First-principles data

We ran PET-OMat-S (machine-learned potential) on YRhZn4 (space group F-43m) and found that its volume is 15.9 Å³/atom. We ran PET-MAD-S 1.6 (machine-learned potential) on Pd4Cu3In2 (space group C2/m) and found that its volume is 14.9 Å³/atom. We ran HSE06 hybrid DFT on AgAlSe2O8 (space group C2/m) and found that its volume is 13.8 Å³/atom. We ran HSE06 hybrid DFT on Hf6MnVN2 (space group Amm2) and found that its volume is 17.0 Å³/atom. We ran r²SCAN+D3(BJ) on W2MoSe4Te2 (space group Cm) and found that its volume is 22.2 Å³/atom. In the lab, CaZrSi2O7 (C2) shows a volume of 12.38 Å³/atom (diffraction). When gittinsite (CaZrSi2O7) is calculated with rigid-ion Morse (force field), the volume is 12.6 Å³/atom. When Sr4Ni8GaSiGe2 (space group Pm) is calculated with PET-OMat-S (machine-learned potential), the volume is 19.2 Å³/atom. When GaAl2P2Sb (space group I-4m2) is calculated with r²SCAN+SOC, the volume is 23.2 Å³/atom. We ran r2SCAN meta-GGA on ordered TaSi0.5Ge1.5 (space group Amm2) and found that its volume is 15.7 Å³/atom. We ran DFT (PBEsol) on Cr5Al (space group Cmmm) (remark: doubtful) and found that its volume is 11.9 Å³/atom. When Zr4MnRh3 (space group P4/mmm) is calculated with DFT (PBEsol), the volume is 16.8 Å³/atom. We ran TM on tetrapalladium sulfide (space group P-42_1c) and found that its volume is 14.5 Å³/atom.